Formula & Space group & System & Theory & Remark & Result & observed \\
\hline
ordered Hf₀.₅Zr₀.₅O₂ & Cmmm & +1% biaxial strain parallel to (001) & DFT-PBE & - & average volume per atom 13.1 Å³ per atom & - \\
Cr₅B₂Si & I4/mcm & - & MS2 & doubtful: it includes the strain energy of another functional's geometry & formation energy per atom -0.20 eV atom⁻¹ & - \\
Pt (platinum) & Fm3̄m & - & SevenNet-l3i5 (machine-learned potential) & - & Hill shear modulus 56.76 GPa; Young's modulus (Voigt–Reuss–Hill average) 158.2 GPa; c11 295.2 GPa; c12 224.1 GPa; c44 77.66 GPa; Poisson's ratio (Voigt–Reuss–Hill average) 0.394 & shear modulus 64 GPa (approximate, sample dependent), Young's modulus 169 GPa (resonance), C11 346.7 GPa (single crystal, 300 K), C12 254 GPa (fcc), C44 77 GPa (extrapolated to 0 K), Poisson's ratio 0.39 (298 K, annealed) \\
ordered K₀.₄Na₀.₆Br & I4/mmm & - & DFT-PBEsol & - & formation energy per atom -1.72 eV atom⁻¹ & - \\